Formula, Space group, Case, Method, Remark, Result, expt.
Cr3Sn, Pm-3n, on the lattice of Cr3Al, HSE06, -, magnetic moment 0.00 μ_B/atom, -
CoMo5Nb6, No. 71, -, PET-OMat-S (machine-learned potential), -, lowest optical phonon frequency at Γ (imaginary shown as negative) 125.2 cm⁻¹, -
Ti2LaKO6, No. 38, started as Cm, B3LYP, -, calculated smallest valence-to-conduction band gap at the same k-point 3.936 eV, -
TlRhFeHf, No. 216, -, r2SCAN, -, crystal density 13.97 g cm⁻³; average nearest-neighbor distance 2.755 angstrom; length of lattice vector a 6.363 angstrom; mean distance between the thallium site and the 8 closest atoms 2.755 angstrom, -
Cu7CdO8, No. 156, -0.5% biaxial strain in the (0001) plane, PET-OMat-S (machine-learned potential), -, energy difference ΔE with respect to the unstrained lattice 0.283 meV atom⁻¹; mean in-plane stress σ∥ (positive = tensile) -0.750 GPa, -
ZrSi3, Pm-3m, -, r2SCAN, -, volume 15.6 A^3/atom, -
Ti2CrIr2CuGa2, P-4m2, -, SevenNet-l3i5 (machine-learned potential), -, formation enthalpy -0.58 eV atom⁻¹, -
C4F6, No. 166, -, OFR2, doubtful, me* 4.94 m_e, -
LiCaAs, No. 187, -, PBEsol, -, elastic constant C33 100.5 GPa; elastic constant C44 17.03 GPa; Poisson's ratio (Voigt–Reuss–Hill average) 0.234; longitudinal wave velocity of the polycrystalline aggregate 5.096 km/s; isotropic aggregate VS 3.003 km/s; θD from elastic constants 359.5 K, -
GeClF3, No. 36, at 3 GPa, r²SCAN+rVV10, -, volume 15.2 A^3/atom, -
1T-TiS2, -, "+2% uniaxial strain along [0001], other dimensions held", sX-LDA, -, calculated smallest valence-to-conduction band gap at the same k-point 1.091 eV, -
TaO2, No. 42, -, HSE06+D3(BJ), -, volume 12.1 A^3/atom, TaO2 (I41/a): volume 11.31 Å³/atom (diffraction)
Cd5S2Se2Te, No. 12, -, PET-OMAD-S (machine-learned potential), -, lowest optical phonon frequency at Γ (imaginary shown as negative) 43.94 cm⁻¹, -
Zr3Pt2NiGe3, P3m1, +0.5% biaxial strain in the (11-20) plane, HSE06, -, calculated energy band gap 1.11 eV, -
Sc2P2Se3Te3, No. 6, at 4 GPa, HSE06, -, calculated smallest valence-to-conduction band gap at the same k-point 0.437 eV, -
Si3As4, No. 215, -, HSE06+D3(BJ), -, calculated smallest valence-to-conduction band gap at the same k-point 1.037 eV, -
AlNb6Ti, No. 38, -, MACE-MPA-0 (machine-learned potential), -, volume 17.8 A^3/atom, -
VMnInCl6, No. 149, -, r2SCAN, -, calculated energy band gap 0.00 eV, -
NaSbS2, No. 123, -, SevenNet-0 (machine-learned potential), -, formation enthalpy -0.57 eV atom⁻¹, -
Na4TlCl5, No. 71, -, vdW-DF-cx, doubtful, hole conductivity effective mass (directional harmonic mean) 0.717 m_e, -
CoNi5In2, I4/mmm, -, r²SCAN-L, -, calculated energy band gap 0.00 eV, -
SnTiAgS4, No. 74, +2% uniaxial strain along [001], PET-OMAD-S (machine-learned potential), -, volume 20.7 A^3/atom, -
Mg4Sn3S7, Imm2, at 0.5 GPa, HSE06, -, calculated energy band gap 0.60 eV, -
AgRu5Nb4, No. 12, -, PBEsol, -, B0 237 GPa, -
Co5Si, No. 164, -, LDA, -, density of states N(E) averaged over approximately EF ± 0.2 eV 1.601 states/eV per atom; spin polarization ratio near the Fermi energy -68.70 %; largest atomic spin magnetic moment 1.575 μ_B, -
Sc5Ge3, No. 193, -3% biaxial strain in the (0001) plane, r²SCAN+SOC, -, volume 19.2 A^3/atom, -
AlFe2B2 MAB phase, -, +1.6% biaxial strain in the (001) plane, PBEsol, -, volume 9.1 A^3/atom, unstrained AlFe2B2 (Cmmm): volume 9.28 Å³/atom (diffraction)
Ta3NbC2, No. 12, "+3% biaxial strain in the (001) plane, other dimensions held", r2SCAN, -, average nearest-neighbor distance 2.201 angstrom; minimum distance from Nb to its nearest neighbors 2.204 angstrom; longest Nb–neighbour distance in the first coordination sphere 2.241 angstrom, -
Mo2WO8, No. 164, -, r²SCAN+rVV10, -, spectral reflectance at 589 nm 28.41 %; index of refraction at 589 nm 1.087; Im(ñ) at 589 nm 1.311; index of refraction at 193 nm 1.903; Im(ñ) at 193 nm 1.202, -
CB4Cl6O, No. 160, +3% shear strain between [11-20] and [0001], LDA, doubtful: the result may have an error that comes from the set-up or the analysis, me* 1.91 m_e, -
Nb2PdTe6, No. 12, -1.5% uniaxial strain along [010], r²SCAN+rVV10, -, volume 27.1 A^3/atom, -
YScCu2O4, P-3m1, -, mBJ, doubtful, hole conductivity effective mass (directional harmonic mean) 4.180 m_e, -